Calculated properties

compound  symmetry  case  functional  remark  result  expt.
In4Se3S  Pmn21  -  RPBE+D3  -  CBM effective mass 0.10 mₑ  -
B5NP4  Cm  neutral V_P center (site 1 of 4), 30 atoms per supercell  GGA-PBEsol  -  mean radial shift ⟨Δr⟩ of the defect's first neighbours (negative if inward) 0.177 Å; maximum atomic displacement in the host lattice 0.642 Å  -
wurtzite BP  P63mc  neutral Cu_i center, supercell of 36 atoms, under boron-rich conditions  GGA-PBEsol  doubtful: it includes the strain energy of another functional's geometry  E_form 4.73 eV  -
TiW2  Fmmm  (100) face, film 7.8 angstroms in thickness  r²SCAN  doubtful: it includes the strain energy of another functional's geometry  surface energy per unit area 3.25 J m-2  -
CeSn3  -  (111) film, roughly 8 Å in thickness, outermost Ce sites occupied by La  LDA  -  DOS near EF (about ±0.2 eV) 0.945 states/eV per atom; spin polarization near the Fermi level 47.30 %; maximum site-projected spin moment 0.757 μB  -
V2CN  P4/mmm  (110) face, film 6.2 angstroms in thickness  r²SCAN  doubtful: it includes the strain energy of another functional's geometry  surface energy per unit area 1.38 J m-2  -
Ga3Al3As4P2  P1  -  GFN1-xTB (tight binding)  -  bulk modulus K 64 GPa  -
RbAsF6  R-3  (11-20) face, film 11.7 angstroms in thickness  RPBE  doubtful: it includes the strain energy of another functional's geometry  surface energy per unit area 0.03 J m-2  -
Fe  Fm-3m  (001) surface, 3.4 Å film  GGA-PBEsol  doubtful  E_vac − EF 4.94 eV  Fe (Im-3m): work function 4.67 eV ((001) face)
PbCd4Se5  Imm2  -  PET-OMat-S (machine-learned potential)  -  heat of formation -0.57 eV atom⁻¹  -
PbCdTe2  R-3m  -  GGA-PBE  -  heat of formation -0.34 eV atom⁻¹  -
brookite (TiO2)  -  (010) face, film 4.6 angstroms in thickness  LDA  -  conduction band minimum below the vacuum level 5.10 eV  TiO2 (rutile, P42/mnm): electron affinity 4 eV
HfZrMn4  P63mc  -  GGA-PBE  -  net magnetization 0.36 μB per atom  -
ScGaN2  Pmmn  (010) face, film 4.5 angstroms in thickness  MACE-MPA-0 (machine-learned potential)  -  surface energy per unit area 0.86 J m-2  -
TiAl2  Cmmm  -  GGA-PBE  -  DOS near EF (about ±0.2 eV) 0.429 states/eV per atom  -
Ga2AlSbAs2  P3m1  (11-20) face, film 4.1 angstroms in thickness  GGA-PBEsol  -  surface energy per unit area 0.50 J m-2  -
YGaAl2N4  P-42m  neutral Y vacancy, 32-atom cell  PBE0@PBE  doubtful  computed largest energy gap near the Fermi level 1.840 eV  -
TiGeSi  P2  Sc substituting for Ti (next to 5 Ge, 5 Si and 4 Ti), 25% Sc  GGA-PBE  -  a 4.982 Å; cell length b 8.585 Å; c 5.061 Å; average of the 14 shortest interatomic distances from the doping site 2.952 Å; relative change in mean atomic volume 3.823 %  -
fluorite-type CoSi2  Fm-3m  -  revPBE  doubtful: it includes the strain energy of another functional's geometry  heat of formation -0.43 eV atom⁻¹  formation enthalpy -24.6 kcal/mol (298 K)
Pd2Si  P31m  neutral Pd_Si center (site 1 of 2), supercell of 27 atoms, under silicon-rich conditions  PET-MAD-S 1.6 (machine-learned potential)  -  E_form 2.51 eV  -
SiGe  P1  -  LAK  doubtful: it includes the strain energy of another functional's geometry  mixing energy relative to Ge and Si in the R-3 structure 37.20 meV/atom  -
SnZnSe2  R3m  sheet, 1L  LDA  -  computed smallest valence-to-conduction band gap at the same k-point 1.391 eV  -
NbN  I41md  (110) face, film 4.1 angstroms in thickness  PW91  -  E_vac − EF 2.93 eV  NbN (phase not stated): work function 3.92 eV
Ba3CdTa2O9  P-3m1  Hf substituting for Ta, 1 in 4  GGA-PBE  -  a 5.968 Å; c 7.388 Å; average of the 6 shortest interatomic distances from the doping site 2.088 Å; relative change in mean atomic volume 0.986 %  -